Task: estimate the B3LYP result for hexagonal ZnS.
Answer: isotropic shear modulus 34.7 GPa, Young's modulus (isotropic average) 88.8 GPa, effective isotropic Poisson ratio 0.282, elastic constant C11 117 GPa, elastic constant C12 48.7 GPa and elastic constant C13 35.8 GPa
Experiment gives it a shear modulus of 33.3 GPa (single crystal), a Young's modulus of 87.3 GPa (single crystal), a Poisson's ratio of 0.31 (single crystal), a C11 of 124 GPa (wurtzite (2H), single crystal, 298 K), a C12 of 59 GPa (single crystal, ultrasonic) and a C13 of 46 GPa (single crystal, ultrasonic).

Q: What does MS2 give for wurtzite CdSe [#186]?
A: The isotropic shear modulus is 14.7 GPa, the Young's modulus (isotropic average) is 40.2 GPa, the effective isotropic Poisson ratio is 0.369, the elastic constant C11 is 72.0 GPa, the elastic constant C12 is 43.8 GPa and the elastic constant C13 is 36.9 GPa.
Measurements on it find a shear modulus of 15 GPa (polycrystal, 298 K), a Young's modulus of 50 GPa, a Poisson's ratio of 0.38 (polycrystal, 295 K, from pulse-echo speeds of sound), a C11 of 74 GPa (hexagonal, class 6mm), a C12 of 45.16 GPa (hexagonal, single crystal, 298 K) and a C13 of 39.26 GPa (single crystal, 300 K).

Q: What does RPBE give for NaCrSi2O6 pyroxene?
A: The isotropic shear modulus is 68.8 GPa, the Young's modulus (isotropic average) is 171 GPa, the effective isotropic Poisson ratio is 0.244, the elastic constant C11 is 189 GPa, the elastic constant C12 is 75.4 GPa and the elastic constant C13 is 48.5 GPa.

Q: What does PBE give for skutterudite PrRu4P12?
A: The isotropic shear modulus is 100 GPa, the Young's modulus (isotropic average) is 250 GPa, the effective isotropic Poisson ratio is 0.245, the elastic constant C11 is 294 GPa, the elastic constant C12 is 98.7 GPa and the elastic constant C13 is 98.7 GPa.

Q: What does r2SCAN+rVV10 give for L10 NbIr?
A: The isotropic shear modulus is 113 GPa, the Young's modulus (isotropic average) is 300 GPa, the effective isotropic Poisson ratio is 0.323, the elastic constant C11 is 466 GPa, the elastic constant C12 is 155 GPa and the elastic constant C13 is 208 GPa.
In experiments on it, the Young's modulus is 268 GPa (L1_0).

Task: estimate the vdW-DF3-opt2 result for Mn3Sn [#194].
Answer: isotropic shear modulus 54.4 GPa, Young's modulus (isotropic average) 143 GPa, effective isotropic Poisson ratio 0.313, elastic constant C11 228 GPa, elastic constant C12 94.0 GPa and elastic constant C13 64.4 GPa
Measurements on it find a C13 of 18.1 GPa (hexagonal kagome, antiferromagnetic, single crystal, 300 K, resonant ultrasound spectroscopy).

Task: estimate the vdW-DF3-opt2 result for Er [P63/mmc].
Answer: isotropic shear modulus 30.0 GPa, Young's modulus (isotropic average) 74.1 GPa, effective isotropic Poisson ratio 0.235, elastic constant C11 84.0 GPa, elastic constant C12 24.7 GPa and elastic constant C13 26.7 GPa
Experimentally, it has a shear modulus of 29.6 GPa (hcp), a Young's modulus of 73.4 GPa (hcp), a Poisson's ratio of 0.238 (hcp), a C11 of 86.34 GPa (hexagonal, single crystal, 298 K), a C12 of 29.4 GPa (single crystal) and a C13 of 22.7 GPa (hcp, single crystal, 298 K).

Task: estimate the HSE06 result for Sr [#225].
Answer: isotropic shear modulus 4.60 GPa, Young's modulus (isotropic average) 12.1 GPa, effective isotropic Poisson ratio 0.319, elastic constant C11 14.5 GPa, elastic constant C12 9.5 GPa and elastic constant C13 9.5 GPa
As measured, it has a shear modulus of 6.03 GPa, a Young's modulus of 15.7 GPa (α (A1), 298 K), a Poisson's ratio of 0.28 (fcc, polycrystal, derived from measured elastic moduli), a C11 of 14.7 GPa (single crystal, 298 K) and a C12 of 9.9 GPa (single crystal, 298 K).

Q: What does vdW-DF3-opt2 give for Ca3Fe2Si3O12 [Ia-3d]?
A: The isotropic shear modulus is 80.3 GPa, the Young's modulus (isotropic average) is 204 GPa, the effective isotropic Poisson ratio is 0.268, the elastic constant C11 is 263 GPa, the elastic constant C12 is 87.6 GPa and the elastic constant C13 is 87.6 GPa.
Measurements on it find a shear modulus of 90 GPa (andradite, garnet, single crystal, 298 K, 96 mol% andradite), a C11 of 289 GPa (andradite, garnet, single crystal, 298 K, 96 mol% andradite) and a C12 of 92 GPa (andradite, garnet, single crystal, 298 K, 96 mol% andradite).

Task: estimate the LDA result for bcc K.
Answer: isotropic shear modulus 1.46 GPa, Young's modulus (isotropic average) 3.96 GPa, effective isotropic Poisson ratio 0.354, elastic constant C11 5.0 GPa, elastic constant C12 4.2 GPa and elastic constant C13 4.2 GPa
In experiments on it, the shear modulus is 1.3 GPa (bcc), the Young's modulus is 3.53 GPa (bcc, 90 K), the Poisson's ratio is 0.35 (bcc, polycrystal, derived from measured elastic moduli), the C11 is 3.7 GPa (cubic, single crystal, 295 K) and the C12 is 3.1 GPa (300 K).

Task: estimate the vdW-DF3-opt2 result for NaAl11O17 [P63/mmc].
Answer: isotropic shear modulus 69.3 GPa, Young's modulus (isotropic average) 181 GPa, effective isotropic Poisson ratio 0.306, elastic constant C11 325 GPa, elastic constant C12 126 GPa and elastic constant C13 66.2 GPa
As measured, it has a Young's modulus of 210 GPa (β-Al2O3), a Poisson's ratio of 0.25 (beta alumina, ceramic, nominal composition), a C11 of 351 GPa (beta alumina, single crystal, optical interferometry) and a C12 of 136 GPa (beta alumina, single crystal, optical interferometry).

Task: estimate the PBEsol result for gillespite (BaFeSi4O10).
Answer: isotropic shear modulus 27.1 GPa, Young's modulus (isotropic average) 73.6 GPa, effective isotropic Poisson ratio 0.360, elastic constant C11 159 GPa, elastic constant C12 91.6 GPa and elastic constant C13 60.4 GPa

Task: estimate the r2SCANh result for huebnerite MnWO4.
Answer: isotropic shear modulus 55.2 GPa, Young's modulus (isotropic average) 147 GPa, effective isotropic Poisson ratio 0.329, elastic constant C11 213 GPa, elastic constant C12 98.7 GPa and elastic constant C13 113 GPa

Q: What does r²SCAN give for half-Heusler ErPdBi?
A: The isotropic shear modulus is 42.9 GPa, the Young's modulus (isotropic average) is 111 GPa, the effective isotropic Poisson ratio is 0.295, the elastic constant C11 is 142 GPa, the elastic constant C12 is 64.3 GPa and the elastic constant C13 is 64.3 GPa.
Measurements on it find a Young's modulus of 110 GPa (half-Heusler, polycrystal, PEM).

Q: What does r2SCAN+rVV10 give for hauerite (MnS2) [#205]?
A: The isotropic shear modulus is 40.7 GPa, the Young's modulus (isotropic average) is 102 GPa, the effective isotropic Poisson ratio is 0.251, the elastic constant C11 is 128 GPa, the elastic constant C12 is 38.3 GPa and the elastic constant C13 is 38.3 GPa.

Task: estimate the vdW-DF-cx result for chalcopyrite CdSnAs2.
Answer: isotropic shear modulus 22.9 GPa, Young's modulus (isotropic average) 60.2 GPa, effective isotropic Poisson ratio 0.312, elastic constant C11 73.0 GPa, elastic constant C12 43.7 GPa and elastic constant C13 43.9 GPa
Measurements on it find a Young's modulus of 75.3 GPa.

Task: estimate the HSEsol result for alpha-MoSi2 [I4/mmm].
Answer: isotropic shear modulus 211 GPa, Young's modulus (isotropic average) 490 GPa, effective isotropic Poisson ratio 0.159, elastic constant C11 459 GPa, elastic constant C12 130 GPa and elastic constant C13 102 GPa
In the lab, it shows a shear modulus of 191 GPa, a Young's modulus of 405 GPa (ceramic, about 5% porosity), a Poisson's ratio of 0.165 (tetragonal, about 95% dense, 5.991 g/cc), a C11 of 417 GPa, a C12 of 104.2 GPa and a C13 of 83.8 GPa.

Task: estimate the optB86b-vdW result for hP12-WB2.
Answer: isotropic shear modulus 222 GPa, Young's modulus (isotropic average) 543 GPa, effective isotropic Poisson ratio 0.222, elastic constant C11 595 GPa, elastic constant C12 149 GPa and elastic constant C13 194 GPa

Q: What does rVV10 give for corundum-type Ti2O3?
A: The isotropic shear modulus is 85.4 GPa, the Young's modulus (isotropic average) is 226 GPa, the effective isotropic Poisson ratio is 0.325, the elastic constant C11 is 333 GPa, the elastic constant C12 is 162 GPa and the elastic constant C13 is 162 GPa.
As measured, it has a shear modulus of 94.5 GPa and a Poisson's ratio of 0.302 (α-Al2O3 type, 296 K, Hill average of single-crystal constants, ultrasonic pulse).

Q: What does PBEsol give for CsCl-type TiCo?
A: The isotropic shear modulus is 61.4 GPa, the Young's modulus (isotropic average) is 165 GPa, the effective isotropic Poisson ratio is 0.348, the elastic constant C11 is 254 GPa, the elastic constant C12 is 145 GPa and the elastic constant C13 is 145 GPa.
Measurements on it find a shear modulus of 54 GPa, a Young's modulus of 143 GPa, a C11 of 203 GPa (rectangular parallelepiped resonance) and a C12 of 129 GPa (rectangular parallelepiped resonance).

Q: What does LAK give for brownmillerite Ca2Fe2O5?
A: The isotropic shear modulus is 59.1 GPa, the Young's modulus (isotropic average) is 155 GPa, the effective isotropic Poisson ratio is 0.308, the elastic constant C11 is 208 GPa, the elastic constant C12 is 92.0 GPa and the elastic constant C13 is 93.8 GPa.

Q: What does vdW-DF2 give for chalcopyrite CuGaS2 [I-42d]?
A: The isotropic shear modulus is 30.7 GPa, the Young's modulus (isotropic average) is 78.5 GPa, the effective isotropic Poisson ratio is 0.279, the elastic constant C11 is 84.3 GPa, the elastic constant C12 is 45.7 GPa and the elastic constant C13 is 46.6 GPa.

Q: What does LAK give for skutterudite CoSb3?
A: The isotropic shear modulus is 58.7 GPa, the Young's modulus (isotropic average) is 139 GPa, the effective isotropic Poisson ratio is 0.182, the elastic constant C11 is 167 GPa, the elastic constant C12 is 25.8 GPa and the elastic constant C13 is 25.8 GPa.
In experiments on it, the shear modulus is 61 GPa (skutterudite, 298 K, 99% dense), the Young's modulus is 148 GPa (ultrasound and nanoindentation) and the Poisson's ratio is 0.23 (skutterudite, 298 K, 99% dense).

Q: What does AM05 give for α-Hf?
A: The isotropic shear modulus is 57.5 GPa, the Young's modulus (isotropic average) is 148 GPa, the effective isotropic Poisson ratio is 0.285, the elastic constant C11 is 191 GPa, the elastic constant C12 is 74.4 GPa and the elastic constant C13 is 72.7 GPa.
Experimentally, it has a shear modulus of 56 GPa (293 K), a Young's modulus of 138 GPa (hcp), a Poisson's ratio of 0.3 (polycrystal, 97% Hf, 2.8% Zr), a C11 of 185.9 GPa (hcp, single crystal, 173 K, contains 4.1 mass% Zr), a C12 of 77 GPa (experimental value quoted from Landolt-Börnstein) and a C13 of 66.1 GPa (single crystal, 300 K).

Q: What does PBEsol give for cubic In2O3?
A: The isotropic shear modulus is 60.0 GPa, the Young's modulus (isotropic average) is 160 GPa, the effective isotropic Poisson ratio is 0.333, the elastic constant C11 is 239 GPa, the elastic constant C12 is 120 GPa and the elastic constant C13 is 120 GPa.
Experimentally, In2O3 (phase not stated) has a Young's modulus of 160.03 GPa (film, 298 K, crystallised by plasma bombardment at -800 V bias, on glass, 30 nm indentation depth, nanoindentation).

Task: estimate the AM05 result for pyrite FeS2.
Answer: isotropic shear modulus 154 GPa, Young's modulus (isotropic average) 361 GPa, effective isotropic Poisson ratio 0.171, elastic constant C11 460 GPa, elastic constant C12 44.8 GPa and elastic constant C13 44.8 GPa
Experiment gives FeS2 (Pa-3) a shear modulus of 125.7 GPa (pyrite, single crystal, 298 K), a Young's modulus of 286.8 GPa (pyrite, 298 K, average value), a Poisson's ratio of 0.15 (pyrite, isotropic polycrystalline average), a C11 of 381.8 GPa (single crystal, 300 K) and a C12 of 30.8 GPa (pyrite, single crystal, 298 K).

Task: estimate the RPBE result for CuSiO3·H2O [#148].
Answer: isotropic shear modulus 36.4 GPa, Young's modulus (isotropic average) 94.8 GPa, effective isotropic Poisson ratio 0.302, elastic constant C11 128 GPa, elastic constant C12 57.6 GPa and elastic constant C13 51.6 GPa

Task: estimate the PBEsol result for CoFe2O4 [#74].
Answer: isotropic shear modulus 57.6 GPa, Young's modulus (isotropic average) 156 GPa and effective isotropic Poisson ratio 0.358
When CoFe2O4 (Fd-3m) is measured, the Poisson's ratio is 0.307 (polycrystal, 95% dense, ultrasonic longitudinal and transverse speeds).

Task: estimate the OFR2 result for Ta4AlC3 [P63/mmc].
Answer: isotropic shear modulus 156 GPa, Young's modulus (isotropic average) 386 GPa, effective isotropic Poisson ratio 0.240, elastic constant C11 453 GPa, elastic constant C12 154 GPa and elastic constant C13 156 GPa
When Ta4AlC3 (P63/mmc) is measured, the shear modulus is 132 GPa, the Young's modulus is 324 GPa and the Poisson's ratio is 0.23 (β).

Task: estimate the SCAN result for rock-salt CsH [#225].
Answer: isotropic shear modulus 6.73 GPa, Young's modulus (isotropic average) 16.6 GPa, effective isotropic Poisson ratio 0.230, elastic constant C11 26.0 GPa, elastic constant C12 2.4 GPa and elastic constant C13 2.4 GPa

Q: What does r2SCAN+rVV10 give for rhombohedral Bi2Te3 [R-3m]?
A: The isotropic shear modulus is 18.3 GPa, the Young's modulus (isotropic average) is 45.5 GPa, the effective isotropic Poisson ratio is 0.243, the elastic constant C11 is 70.1 GPa, the elastic constant C12 is 18.8 GPa and the elastic constant C13 is 18.5 GPa.
As measured, it has a shear modulus of 18 GPa (polycrystal, 300 K, resonant ultrasound), a Young's modulus of 32 GPa, a C11 of 68.47 GPa (single crystal, 300 K, sound velocity), a C12 of 21.8 GPa (280 K, ultrasound) and a C13 of 27 GPa (280 K, ultrasound).

Q: What does rev-vdW-DF2 give for MnP-type CrAs?
A: The isotropic shear modulus is 73.4 GPa, the Young's modulus (isotropic average) is 175 GPa, the effective isotropic Poisson ratio is 0.190, the elastic constant C11 is 182 GPa, the elastic constant C12 is 67.9 GPa and the elastic constant C13 is 63.4 GPa.